Computed values

When MnFeCo (I4mm) (-1% uniaxial strain along [110]) is calculated with MEAM (force field), the atomic volume is 11.6 Å^3/atom.

We ran PET-OMAD-S+D3(BJ) (machine-learned potential) on Sr3P4 (Fdd2) and found that its atomic volume is 23.9 Å^3/atom. In experiments on it, the volume is 25.90 Å³/atom (diffraction).